C32H22Br2O2 (P-1): theory against experiment

### Volume
| source | value | notes |
|---|---|---|
| experiment | 10.48 Å³/atom | 153 K, diffraction |
| HSE06+D3(BJ) | 10.22 Å³/atom | calculated |
| r²SCAN+D3(BJ) | 10.16 Å³/atom | calculated |
| rVV10 | 10.12 Å³/atom | calculated |